Calculated properties

- trigonal InScN₂ (space group #156), (112̄0) slab, 3.5 Å slab: PET-OMAD-S (machine-learned potential) surface energy 1.39 J/m²
- monoclinic AlGa₃O₆ (space group #8): PBEsol volume 10.2 Å³ per atom
- trigonal Pd₂AgSn₂ (space group #156): PET-OMat-S (machine-learned potential) lowest optical phonon at the zone centre (negative if imaginary) 73.68 cm⁻¹
- zincblende InP, (110) slab, 12.6 Å slab: HSE06@PBE calculated band gap 1.60 eV [measured: bulk InP (zinc blende, F-43m): band gap 1.34 eV (300 K)]
- rutile WO₂, (100) slab, 7.5 Å slab: PBEsol work function 5.89 eV [measured: WO2 (P21/c): work function 4.95 eV]
- SnPtS4, sheet: r²SCAN electron affinity 4.96 eV
- InS (space group P63/mmc), sheet, 4 layers: PBE+D3(BJ) calculated smallest direct gap 1.059 eV [measured: bulk InS (orthorhombic, Pnnm): smallest direct gap 2.58 eV (single crystal, 10 K, optical absorption)]
- cubic CsRbW₄O₁₂ (space group #216): r²SCAN density of states within about 0.4 eV of the Fermi level 0.497 states/eV per atom
- monoclinic InGaZnO₄ (space group #8): MACE-MPA-0 (machine-learned potential) volume 12.2 Å³ per atom
- tetragonal CaCu₂Si₂ (space group #139), (100) slab, 4.1 Å slab: MACE-MPA-0 (machine-learned potential) surface energy 1.08 J/m²
- GeSn2N4 (space group R3m): PET-OMat-S (machine-learned potential) shear modulus (Hill average) 107.1 GPa, Young's modulus (Hill average) 264.9 GPa, elastic constant C11 328.2 GPa, elastic constant C12 96.89 GPa, elastic constant C13 68.59 GPa, elastic constant C33 383.1 GPa
- trigonal CdHgSTe (space group #156), (112̄0) slab, 6.7 Å slab: PBE ionization potential 5.59 eV
- rhombohedral Ta₃WMo₃ (space group #160), Sc(Ta) (site 3 of 3), 1-in-12 doping, with -2.25% equibiaxial strain parallel to (0001): rev-vdW-DF2 density of states within about 0.4 eV of the Fermi level 0.553 states/eV per atom
- Zn3SSe2 (space group P3m1), Cl substituting for Se (site 1 of 2), 1 in 8: PBE substitution energy 1.09 eV
- hexagonal Gd2O3 (space group P-3m1), (0001) surface, 17.3 Å film: r²SCAN largest spin moment on one atom 6.750 μB
- orthorhombic Ta₂O₅ (space group #65): PBEsol energy of formation -2.89 eV per atom [measured: Ta2O5 (phase not stated): formation enthalpy -489 kcal/mol, or -3.029 eV/atom (298 K)]
- hexagonal MoSeTe (space group #187), Nb(Mo) (next to 6 Se), 1-in-8 replacement: rev-vdW-DF2 (remark: doubtful) net spin moment of the cell 0.231 μB, largest spin moment on one atom 0.043 μB
- rhombohedral Li₄CaMgSi₂ (space group #160), neutral Ca(Li) (next to 3 Li and 3 Si), 32-atom cell, μ_i = μ_i(pure element): PBEsol defect formation energy 0.16 eV
- B2 ScRh, (110) slab, 6.8 Å slab: HSE06 (remark: doubtful) work function 3.84 eV
- trigonal PtSeTe (space group #164), (101̄0) slab, 10.2 Å slab: r²SCAN (remark: doubtful: it includes the strain energy of another functional's geometry) surface energy 0.52 J/m²
- tetragonal RuFe₂Ni (space group #123), (110) slab, 4.2 Å slab: PET-OMat-S (machine-learned potential) surface energy 2.06 J/m²
- trigonal Mg₆S₂Se₃Te (space group #156), neutral Va(Se) (site 3 of 3), 48-atom cell, μ_i = μ_i(pure element): r²SCAN defect formation energy 4.66 eV
- monoclinic WMoS₄ (space group #8): PBE+rVV10L (remark: doubtful: it includes the strain energy of another functional's geometry) energy of formation -0.92 eV per atom
- rhombohedral GaAlNP (space group #160), (112̄0) slab, 5.2 Å slab: PBE work function 4.51 eV
- rhombohedral In₃AlP₄ (space group #160), Zn(Al), 1-in-4 replacement: LDA (remark: doubtful: it includes the strain energy of another functional's geometry) substitution energy 1.31 eV
- trigonal InGaAsSb (space group #156), (112̄0) slab, 8.5 Å slab: PBEsol ionization potential 4.80 eV
- hexagonal AlZr (space group #187): EAM (force field) volume 21.1 Å³ per atom
- PbSb2O6-type CaSb₂O₆, (112̄0) slab, 10.6 Å slab: PBE surface energy 1.19 J/m²
- monoclinic RuNiSi (space group #6), Al(Ni) (site 4 of 4), 1-in-8 replacement: SevenNet-l3i5 (machine-learned potential) substitution energy -0.40 eV
- 3R-TaS₂, ultrathin sheet, number of layers: 4: revPBE density of states within about 0.2 eV of the Fermi level 0.719 states/eV per atom
- SnSi3C4 (space group P3m1), (11-20) surface, 6.4 Å film: PET-OMat-S (machine-learned potential) surface energy 1.94 J/m²
- monoclinic Sn₂Si₃Ge₅ (space group #8), neutral Va(Ge) (site 4 of 5), 30-site supercell: LDA (remark: doubtful) net spin moment of the cell 0.311 μB, largest spin moment on one atom 0.107 μB